Calculated properties

crystal  space group  system  functional  volume per atom [Å³/atom]  experimental value
ordered Ga0.5Al0.5N  R3m  -  HSE12s  11  -
Mn6Se4TeS  Cm  -  PET-OMat-S (machine-learned potential)  26  -
ZrTiAg  P4/nmm  -  EAM (force field)  20  -
Sc5Ga3N8  Immm  -  HSE06  11  -
CaAsO2Cl  P21/m  -  r2SCAN  18  -
TlNbOBr4  C2  at 2 GPa  rev-vdW-DF2  25  -
LaPtIn3  I4mm  -2% biaxial strain in the (001) plane  HISS  24  -
Cr2RhAu5  I4/mmm  -  r2SCAN  16  -
InGaAlN3  P3m1  -  N12  12  -
ordered CaS0.5Te0.5  R3m  -  PET-OMat-S (machine-learned potential)  28  -
dicobalt boride  I4/mcm  +0.8% biaxial strain in the (001) plane  PBEsol  8  unstrained Co2B (I4/mcm): volume = 8.85 Å³/atom (diffraction)
discandium trisulfide  C2/m  -  LDA  20  -